Calculated properties

We ran HSE06@PBE on Li₂TaNbO₆ (R3̄) and found that its computed VBM–CBM gap is 4.8 eV.
We ran HSE06@PBE on Ge₂N₂O (Cmc2₁) and found that its computed VBM–CBM gap is 4.0 eV.
When ordered Ge₀.₅Sn₀.₅O₂ (Cmmm) is calculated with PBE+SOC, the computed VBM–CBM gap is 1.0 eV.
When Pb4SSe3 (Pmm2) is calculated with rev-vdW-DF2, the computed VBM–CBM gap is 0.7 eV.
When GeZnSn₂O₆ (R3) is calculated with HSE06@PBE, the computed VBM–CBM gap is 2.9 eV.
We ran LAK on LaLuAl₂O₆ (P4/mmm) and found that its computed VBM–CBM gap is 3.9 eV.
We ran LAK on InAl2P3 (P3m1) and found that its computed VBM–CBM gap is 2.0 eV.
We ran DFT-PBE on In₃Al₂BN₆ (P31m) (+0.5% uniaxial strain along [0001]) and found that its computed VBM–CBM gap is 0.7 eV.
We ran DFT (LDA) on Cd₂Mn₃O₈ (C2/m) (+1.5% biaxial strain in the (010) plane) and found that its computed VBM–CBM gap is 0.4 eV.
When chalcopyrite zinc silicon arsenide is calculated with DFT-PBEsol, the computed VBM–CBM gap is 1.0 eV. Experimentally, ZnSiAs2 (I-42d) has a band gap of 1.7 eV (chalcopyrite, 298 K).
When xenotime yttrium phosphate (I4₁/amd) is calculated with DFT (LDA), the computed VBM–CBM gap is 5.9 eV. Experiment gives it an optical gap of 8.55 eV (powder, 7 K, exciton peak in VUV luminescence excitation spectrum).
We ran HSE06@PBE on K₂TaNbO₆ (P4mm) (+1.5% uniaxial strain along [100]) and found that its computed VBM–CBM gap is 3.4 eV. Measurements on unstrained KTa0.5Nb0.5O3 (alloy) find a band gap of 3.6 eV.
When ordered CdSe₀.₂₅Te₀.₇₅ (Pmm2) (-4.5% biaxial strain in the (100) plane) is calculated with HSE06@PBE, the computed VBM–CBM gap is 1.1 eV.
When MgZnAsI (P3m1) is calculated with r²SCAN+D3(BJ), the computed VBM–CBM gap is 1.0 eV.
When ordered PbS₀.₅Se₀.₅ (R3̄m) (at 1 GPa) is calculated with DFT (LDA), the computed VBM–CBM gap is 0.0 eV. As measured, PbS0.5Se0.5 (alloy, Fm-3m) at ambient pressure has a band gap of 0.33 eV (300 K).
When NaKClI (R3m) (at 2 GPa) is calculated with DFT-PBEsol, the computed VBM–CBM gap is 3.5 eV.